First-principles data

Calculations on In$_4$GaN$_5$ (I$\bar{4}$) (ε$_{biax}$ = -1.2% in the (001) plane) with HSE06 hybrid DFT yield an average volume per atom of 14 Å³/atom. Calculations on Ba$_2$SrAlO (P4/mmm) with MACE-MPA-0 (machine-learned potential) yield an average volume per atom of 31 Å³/atom. With rVV10, we obtain for ZrTaSe$_2$Te$_2$ (P$\bar{3}$m1) (2 GPa) an average volume per atom of 26 Å³/atom. Experiment gives TiPdGe (P-62m) a volume of 15.52 Å³/atom (293 K, diffraction). With PET-OMat-S (machine-learned potential), we obtain for TiPdGe (P-6m2) an average volume per atom of 16 Å³/atom. With r2SCAN meta-GGA, we obtain for Pb$_7$SnSe$_8$ (Fm$\bar{3}$m) (ε$_{biax}$ = -1% in the (001) plane) an average volume per atom of 29 Å³/atom. With r2SCAN meta-GGA, we obtain for Co$_4$PtPd$_2$Ni$_3$ (P4mm) (15 GPa) an average volume per atom of 11 Å³/atom. Calculations on TaSTe (F$\bar{4}$3m) with LAK yield an average volume per atom of 26 Å³/atom. With SevenNet-0 (machine-learned potential), we obtain for TaRuNi$_4$ (F$\bar{4}$3m) an average volume per atom of 12 Å³/atom. Calculations on PbB2ZrO6 (R-3) with MACE-MPA-0 (machine-learned potential) yield an average volume per atom of 13 Å³/atom. Calculations on Al5BNP3As2 (Pm) with PET-OMAD-S (machine-learned potential) yield an average volume per atom of 18 Å³/atom. Calculations on zirconium pentatelluride (Cmcm) (ε$_{biax}$ = -3% in the (001) plane) with r2SCAN+D3(BJ) yield an average volume per atom of 32 Å³/atom. With r2SCAN meta-GGA, we obtain for CaGaSn (P6$_3$/mmc) (1 GPa) an average volume per atom of 25 Å³/atom. Experiment gives Nb (Im-3m) a volume of 18.56 Å³/atom (diffraction). Calculations on Nb (Pm-3n) with DFT (PBEsol) yield an average volume per atom of 18 Å³/atom. Calculations on Cd2MgSbBi (Cmc21) with MACE-MPA-0 (machine-learned potential) yield an average volume per atom of 27 Å³/atom. In experiments on unstrained InN (P63mc), the volume is 15.39 Å³/atom (diffraction). With GFN1-xTB (tight binding), we obtain for wurtzite InN (P63mc) (+0.75% biaxial strain in the (0001) plane) an average volume per atom of 18 Å³/atom. With r2SCAN meta-GGA, we obtain for MgHgZn3Te5 (Imm2) an average volume per atom of 31 Å³/atom. Calculations on Kr (Im-3m) with rVV10 yield an average volume per atom of 43 Å³/atom. Calculations on LiAg$_2$PCl$_6$ (R3) (ε$_{biax}$ = -2% in the (0001) plane) with HSE06+D3 yield an average volume per atom of 33 Å³/atom. Calculations on cubic perovskite TlNiF$_3$ with PET-OMat-S (machine-learned potential) yield an average volume per atom of 14 Å³/atom. Calculations on Pt$_3$Ag$_5$ (P4/mmm) with r2SCAN meta-GGA yield an average volume per atom of 16 Å³/atom. Calculations on Ta$_8$Co$_2$AlGa (P422) (ε$_{biax}$ = -1% in the (001) plane) with PET-OMat-S (machine-learned potential) yield an average volume per atom of 16 Å³/atom. Calculations on Pb2CoNbO6 (Fm-3m) with PET-OMAD-S (machine-learned potential) yield an average volume per atom of 12 Å³/atom. With r2SCAN+rVV10, we obtain for HfIrCu (Cmcm) an average volume per atom of 16 Å³/atom. Calculations on LiNbIrAl (P$\bar{4}$2m) (ε$_{biax}$ = -0.8% in the (100) plane) with r2SCAN meta-GGA yield an average volume per atom of 15 Å³/atom. Calculations on Mn2Fe2Pd3 (Imm2) with r2SCAN meta-GGA (remark: doubtful: it relaxed to a cell whose proportions differ from the given one's by over 8%) yield an average volume per atom of 14 Å³/atom. Calculations on LuAgMo$_2$O$_8$ (P$\bar{3}$m1) with PET-MAD-S 1.6+D3(BJ) (machine-learned potential) yield an average volume per atom of 16 Å³/atom. With PET-MAD-S 1.6 (machine-learned potential), we obtain for ZnGa2S2TeSe (P1) (-0.8% uniaxial strain along [001]) an average volume per atom of 24 Å³/atom. With r2SCAN meta-GGA, we obtain for MgTiRh$_4$Zn$_2$ (P4/mmm) (P4/mmm ordering, 67% unlike pairs) an average volume per atom of 14 Å³/atom. Measurements on AgAlS2 (I-42d) find a volume of 20.80 Å³/atom (diffraction). With r2SCAN meta-GGA, we obtain for chalcopyrite silver aluminum sulfide an average volume per atom of 21 Å³/atom. Calculations on Rb4ZrTiAs4 (I222) with r2SCAN+SOC yield an average volume per atom of 36 Å³/atom. Calculations on Ti6RhPd (Pm-3) with HSE06 hybrid DFT yield an average volume per atom of 16 Å³/atom. Calculations on MnCoB2 (Pmc21) (at 8 GPa) with HSE06 hybrid DFT (remark: doubtful: the cell isn't fully relaxed) yield an average volume per atom of 8 Å³/atom.